Computed values

* Bi3Pb4 (space group P6_3/m), (0001) surface: r2SCAN+rVV10 work function 3.73 eV
* CsCaF3 (space group Pm-3m): a learned potential, Reuss's bound at 300 K, on a structure that the potential relaxed and DFT didn't Reuss bulk modulus at 300 K by a learned potential 52.3 GPa [experimental value: bulk modulus 50.9 GPa (from measured elastic constants)]
* Sc4KB4O2N (space group P-3m1), spin-orbit: if heavy: r2SCAN resistivity at 300 K of a square wire 8 nm wide in r2SCAN, with any correction for spin-orbit coupling 68.0 μΩ cm
* YTcRu (space group Imma), (211) surface: r2SCAN surface energy 2.00 J/m²
* PtW (space group Pmma): r2SCAN+rVV10 volume 15.1 Å³ per atom
* BN (space group Imm2): GW (G₀W₀@r2SCAN) calculated band gap 4.01 eV [experimental value: BN (phase not stated): band gap 6.0 eV (indirect)]
* Bi2O3 (space group R-3c): HSE06 calculated least direct gap 3.83 eV, calculated band gap with spin-orbit coupling 3.14 eV, density 9.47 g/cm³, energy above competing phases 61 meV/atom [experimental value: Bi2O3 (phase not stated): band gap 2.8 eV (300 K, direct); Bi2O3 (α (bismite), P21/c): density 9.371 g/cm³ (298 K, X-ray density); Bi2O3 (β, tetragonal, P-421c): band gap 2.58 eV]
* Pt5SeS4 (space group P42/m), temperature: 300: r2SCAN lattice thermal conductivity in its best direction at 300 K by the Boltzmann equation in r2SCAN 48.42 W/(m K), mean lattice thermal conductivity with one isotope of each element at 300 K by the Boltzmann equation in r2SCAN 48.59 W/(m K), share of the heat-carrying phonons' scattering that is by four-phonon collisions at 300 K by the Boltzmann equation in r2SCAN 8.7 %, free path beyond which half of the heat is carried at 300 K by the Boltzmann equation in r2SCAN 179.4 nm, lattice thermal conductivity along a at 300 K by the Boltzmann equation in r2SCAN 48.42 W/(m K), lattice thermal conductivity along b at 300 K by the Boltzmann equation in r2SCAN 48.42 W/(m K)
* Ti3Cu2O8 (space group C2/m): r2SCAN+U (remark: without scattering by spins) lattice thermal conductivity along a at 300 K by the Boltzmann equation in r2SCAN+U 3.02 W/(m K), lattice thermal conductivity along b at 300 K by the Boltzmann equation in r2SCAN+U 4.15 W/(m K), lattice thermal conductivity along c at 300 K by the Boltzmann equation in r2SCAN+U 3.80 W/(m K), lattice thermal conductivity in its best direction at 300 K by the Boltzmann equation in r2SCAN+U 4.15 W/(m K), mean lattice thermal conductivity with one isotope of each element at 300 K by the Boltzmann equation in r2SCAN+U 3.70 W/(m K)
* CuNbHf (space group P4/nmm): r2SCAN volume 17.1 Å³ per atom
* TiOS (space group I4/m): r2SCAN+rVV10 shear modulus 50 GPa, Young's modulus 128 GPa
* stannite Ag2CdGeSe4 (space group I-42m): r2SCAN bulk modulus 53 GPa
* Tl3CsBr4 (space group Pm-3m), temperature: 600, bands: hse06, doping: 21: r2SCAN's bands fitted to HSE06's (with spin-orbit coupling) band gap of the bands used, in HSE06 with spin-orbit coupling, negative for an overlap 2.73 eV
* TiSiSe (space group P4/nmm): r2SCAN+rVV10 bulk modulus 96 GPa
* TiBi8F6 (space group C2/m), (110) surface: r2SCAN surface energy 0.13 J/m²
* GaAlSiO4 (space group Pna21): r2SCAN volume 14.4 Å³ per atom